GdAg2Si2 (I4/mmm): theory against experiment

### Lattice constant c
| source | value | notes |
|---|---|---|
| measured | 10.709 Å | diffraction |
| PBEsol | 10.61 Å | calculated |

### Lattice constant a
| source | value | notes |
|---|---|---|
| measured | 4.151 Å | diffraction |
| PBEsol | 4.123 Å | calculated |